Simulation summary

When Cu2CSe3 (Cmc21) is calculated with r2SCAN+rVV10, the volume is 18.4 Å³/atom. We ran r2SCAN meta-GGA on ScAlCO (R$\bar{3}$m) and found that its volume is 11.6 Å³/atom. Experimentally, ScAlCO (R-3m) has a volume of 11.55 Å³/atom (293 K, diffraction). When Zr$_{2}$SiN$_{4}$ (Cmmm) is calculated with r2SCAN meta-GGA, the volume is 11.9 Å³/atom. When Ca$_{2}$Fe$_{3}$RuSi$_{4}$ (P1) is calculated with r2SCAN meta-GGA, the volume is 16.1 Å³/atom. We ran r2SCAN meta-GGA on Mn2AlGe2 (P4/nmm) and found that its volume is 15.6 Å³/atom. We ran r2SCAN meta-GGA on BaCrHfO6 (P-421m) and found that its volume is 15.4 Å³/atom. When CaNbO3F (Pna21) is calculated with HSE06 hybrid DFT, the volume is 13.0 Å³/atom. We ran HSE06 hybrid DFT on LaAl$_{25}$O$_{38}$ (P$\bar{6}$m2) and found that its volume is 9.2 Å³/atom.